Task: estimate the r2SCAN+rVV10 result for LaAgSb2 (P4/nmm) (remark: without LO-TO splitting).
Answer: highest optical phonon frequency at Γ 156 1/cm
Experimentally, it has a highest zone-centre phonon of 151 cm⁻¹ (single crystal, 295 K, Raman).